Computed values

Measurements on InSb (sphalerite, F-43m) at ambient pressure find a band gap of 0.17 eV (300 K, direct). Calculations on zinc-blende InSb (F-43m) (at 8 GPa) with B3LYP yield a calculated minimum vertical band gap of 1.287 eV. Calculations on WMoTe4 (P-6m2, #187) (under 3 GPa pressure) with optB88-vdW yield a calculated minimum vertical band gap of 0.962 eV. With HSE06@PBE, we obtain for LiGaGe-type lithium zinc antimonide (under 6 GPa pressure) a calculated minimum vertical band gap of 1.072 eV. With HSE06, we obtain for Y6ScGaN8 (R-3m, #166) a calculated minimum vertical band gap of 1.853 eV. Experimentally, ZnO (P63mc) has a band gap of 3.4 eV (298 K). With HSE06@PBE, we obtain for BCT-zinc oxide a calculated minimum vertical band gap of 2.673 eV. Calculations on Sc2InAl2N5 (R-3m, #166) ((0001) biaxial strain, ε_∥ = +4.5%, ε_⊥ = 0) with GGA-PBEsol yield a calculated minimum vertical band gap of 1.809 eV. With HSE06@PBE, we obtain for an ultrathin sheet of germanium selenide a calculated minimum vertical band gap of 1.552 eV. Measurements on LaNbO4 (monoclinic fergusonite, C2/c) at ambient pressure find a band gap of 4.35 eV (powder, UV-vis diffuse reflectance). With GW (G0W0 from PBE), we obtain for lanthanum niobate (P-4m2, #115) (under 12 GPa pressure) a calculated minimum vertical band gap of 2.768 eV.